Simulation summary

We ran r²SCAN+rVV10 shifted to the HSE06 gap on C3H10NO3P (P21) and found that its long-wavelength index of refraction is 1.57, its ε∞ is 2.47, its refractive index n (λ = 589 nm) is 1.58, its double refraction at long wavelengths is 0.023, its optical birefringence at 589 nm is 0.023 and its νd is 75.
When bismuth zinc titanate (I4mm) is calculated with r²SCAN shifted to the HSE06 gap with spin–orbit coupling, the long-wavelength index of refraction is 2.39, the ε∞ is 5.69, the refractive index n (λ = 589 nm) is 2.50, the double refraction at long wavelengths is 0.158, the optical birefringence at 589 nm is 0.204 and the absorption threshold for vertical transitions at α = 1 μm⁻¹ is 3.56 eV.
When YPSe₂S₂ (P1̄) is calculated with r²SCAN+rVV10 shifted to the HSE06 gap, the long-wavelength index of refraction is 2.45, the ε∞ is 5.99, the refractive index n (λ = 589 nm) is 2.60, the double refraction at long wavelengths is 0.161, the optical birefringence at 589 nm is 0.182 and the absorption threshold for vertical transitions at α = 1 μm⁻¹ is 3.01 eV.
We ran r²SCAN+rVV10 shifted to the HSE06 gap on AgAl₅Te₈ (P4̄2m) and found that its long-wavelength index of refraction is 2.73, its ε∞ is 7.44, its refractive index n (λ = 589 nm) is 3.05, its double refraction at long wavelengths is 0.036, its optical birefringence at 589 nm is 0.048 and its absorption threshold for vertical transitions at α = 1 μm⁻¹ is 2.04 eV.
When Ba₂NpSe₄ (Pbam) is calculated with r²SCAN+rVV10 shifted to the HSE06 gap, the long-wavelength index of refraction is 2.37, the ε∞ is 5.61, the refractive index n (λ = 589 nm) is 2.60, the double refraction at long wavelengths is 0.066, the optical birefringence at 589 nm is 0.128 and the absorption threshold for vertical transitions at α = 1 μm⁻¹ is 2.16 eV.
We ran r²SCAN shifted to the HSE06 gap on Rb2NdPuO6 (Fm-3m) (remark: 4f levels left out) and found that its long-wavelength index of refraction is 2.13, its ε∞ is 4.55, its refractive index n (λ = 589 nm) is 2.26, its νd is 10, its absorption threshold for vertical transitions at α = 1 μm⁻¹ is 3.25 eV and its calculated offset of the absorption onset above the band gap is 0.02 eV.
When Li₂CePuF₈ (I4̄) is calculated with r²SCAN+U shifted to the HSE06 gap, the long-wavelength index of refraction is 1.52, the ε∞ is 2.30, the refractive index n (λ = 589 nm) is 1.53, the double refraction at long wavelengths is 0.028, the optical birefringence at 589 nm is 0.030 and the νd is 78.
When CsRb₄KSb₂ (P6̄m2) is calculated with r²SCAN+rVV10 shifted to the HSE06 gap, the long-wavelength index of refraction is 2.57, the ε∞ is 6.62, the refractive index n (λ = 589 nm) is 2.53, the double refraction at long wavelengths is 0.159, the optical birefringence at 589 nm is 0.211 and the absorption threshold for vertical transitions at α = 1 μm⁻¹ is 0.83 eV.
In the lab, Cs3BiCl6 (C2/c) shows a refractive index of 1.754 (at 589 nm, greatest principal value). When Cs3BiCl6 (C2/c) is calculated with r²SCAN shifted to the HSE06 gap with spin–orbit coupling, the long-wavelength index of refraction is 1.81, the ε∞ is 3.27, the refractive index n (λ = 589 nm) is 1.87, the double refraction at long wavelengths is 0.016, the optical birefringence at 589 nm is 0.018 and the νd is 18.
In experiments on MgWO4 (P2/c), the refractive index is 1.988 (at 633 nm, least principal value, prism coupler). When huanzalaite (magnesium tungsten oxide) is calculated with r²SCAN shifted to the HSE06 gap, the long-wavelength index of refraction is 2.10, the ε∞ is 4.40, the refractive index n (λ = 589 nm) is 2.15, the double refraction at long wavelengths is 0.102, the optical birefringence at 589 nm is 0.110 and the νd is 29.
We ran r²SCAN shifted to the HSE06 gap on LaCeSe₂F₂ (P4mm) and found that its long-wavelength index of refraction is 2.34, its ε∞ is 5.46, its refractive index n (λ = 589 nm) is 2.48, its double refraction at long wavelengths is 0.172, its optical birefringence at 589 nm is 0.273 and its absorption threshold for vertical transitions at α = 1 μm⁻¹ is 2.07 eV.
When Pa(SO₄)₂I (P3̄m1) is calculated with r²SCAN shifted to the HSE06 gap, the long-wavelength index of refraction is 2.13, the ε∞ is 4.52, the double refraction at long wavelengths is 0.583, the optical birefringence at 589 nm is 0.564, the absorption threshold for vertical transitions at α = 1 μm⁻¹ is 1.89 eV and the calculated offset of the absorption onset above the band gap is 0.17 eV.